Computed values

| compound | symmetry | observed | theory | remark | heat of formation [eV/atom] |
|---|---|---|---|---|---|
| VMoN2 | P-3m1 | - | vdW-DF-cx | doubtful: it includes the strain energy of another functional's geometry | -1.00 |
| HfNb5N6 | R32 | - | GGA-PBEsol | - | -1.46 |
| GdGa2AlO6 | Cm | - | SevenNet-l3i5 (machine-learned potential) | - | -2.45 |
| Ti7CrN8 | P-3m1 | - | GGA-PBE | doubtful: it includes the strain energy of another functional's geometry | -1.33 |
| Al6PAs5 | P3m1 | - | PET-OMAD-S (machine-learned potential) | - | -0.45 |
| copper aluminum telluride (CuAlTe2) | Amm2 | - | PET-MAD-S 1.6 (machine-learned potential) | doubtful: it includes the strain energy of another functional's geometry | -0.13 |
| Ni3Ag2CuSn2 | Pmm2 | - | AM05 | doubtful: it includes the strain energy of another functional's geometry | -0.04 |
| InB3N4 | Imm2 | - | optB88-vdW | - | -0.19 |
| Zn4SSe2Te | Pmm2 | - | GGA-PBEsol | - | -0.61 |
| CuZn3O4 | Cm | - | vdW-DF2 | - | -1.45 |
| TaVSe5 | Pmm2 | - | GGA-PBE | - | -0.41 |
| K4ZrCO6 | Imm2 | - | GGA-PBEsol | - | -2.04 |
| diplatinum silicide (Pt2Si) | Pnma | Pt2Si (I4/mmm): formation enthalpy = -190 kJ/mol (298.15 K, calorimetry) | r2SCAN meta-GGA | doubtful: it includes the strain energy of another functional's geometry | -0.64 |
| Al8C5 | R-3m | - | r2SCAN meta-GGA | - | 0.08 |
| Mo3WS8 | Imm2 | - | r2SCAN+rVV10 | doubtful: it includes the strain energy of another functional's geometry | -1.03 |
| CsBr | P63/mmc | CsBr (CsCl type, Pm-3m): formation enthalpy = -408.8 kJ/mol (298 K) | PET-MAD-S 1.6 (machine-learned potential) | - | -2.08 |